Computed values

double perovskite Ca2LuNbO6, (11-1) facet / DFT-r2SCAN / surface energy σ: 1.29 J/m²
gadolinium cobalt silicide GdCoSi2 in No. 63 / DFT-r2SCAN / maximum local magnetic moment: 7.08 μ_B / magnetisation μ_0M: 0.00 T / spin polarization ratio at the Fermi energy (absolute value): 0.00 % / energy gain of the FM state over the most stable alternative spin configuration: -12 meV per magnetic atom
Ca2SiB2O7 in P-421m / DFT-r2SCAN / K_0: 155 GPa
MnFe3Al4 in I4/mmm, (110) surface / DFT-r2SCAN (remark: on the FeAl side of (110), O next to Al, H to Al and Fe) / r²SCAN barrier height E_b for dissociative chemisorption of gaseous H2O: 0.05 eV / H2O dissociation barrier relative to the adsorbed molecule at the r2SCAN level: 0.50 eV / r2SCAN transition-state energy for H2O dissociation: 0.055 eV
ordered Mg0.5Hg0.5Te in No. 160 / HSE06+D3 / magnetization M: 0.00 Bohr magnetons per atom
Mg-Zr compound MgZr8 in No. 63 / DFT-r2SCAN / density ρ: 5.98 g/cm^3 / signed distance to the hull of all other phases (positive above): 50 meV per atom / cohesive energy (E_coh): 5.20 eV/atom / Fermi-level density of states: 0.84 per eV per atom
2H-WS2 in P63/mmc, Tc on W's site / r2SCAN+rVV10, against HSE06's band edges / E_C − E_D: 0.70 eV / deepest defect level measured from the nearest band edge: 0.70 eV
Ni-Rh-Al compound NiRhAl in No. 164 / DFT-r2SCAN / formation energy per atom: -0.66 eV/atom
YB4 in P4/mbm, (221) surface / DFT-r2SCAN / E_vac − E_F: 3.99 eV; vs expt.: YB4 (phase not stated): work function 3.2 eV (1530 to 1890 K, Richardson value, powder cathode on Ta after conditioning, thermionic emission)
PtTe2 in P-3m1, (0001) surface / r2SCAN+rVV10 / E_vac − E_F: 4.49 eV; vs expt.: PtTe2 (1T, P-3m1): work function 4.65 eV (single crystal, (001) face, ultraviolet photoelectron spectroscopy)
Na4Mn2Si3O10 in No. 15, (001) facet / r2SCAN+U / surface energy σ: 0.36 J/m²
chromium gallium bismuth phosphide CrGa15Bi8P8 in No. 5 / r2SCAN+rVV10 / formation energy per atom: -0.16 eV/atom
lithium neodymium titanium oxide LiNdTiO4 in No. 129 / DFT-r2SCAN / shear modulus G: 63 GPa / modulus of elasticity: 163 GPa
D019 WIr3 in P63/mmc / DFT-PBEsol / formation energy per atom: -0.37 eV/atom
L21 Co2MnSi, (110) facet / DFT-r2SCAN / F adsorption energy (r2SCAN): -0.879 eV
neodymium dysprosium telluride NdDyTe2 in No. 160 / r2SCAN+rVV10 / shear modulus G: 35 GPa / modulus of elasticity: 90 GPa